First-principles data

CsCl-type PdCu, at p = 12 GPa | MACE-MPA-0 (machine-learned potential) | volume 13 Å³ per atom [measured: PdCu (Pm-3m) at ambient pressure: volume 13.34 Å³/atom (diffraction)]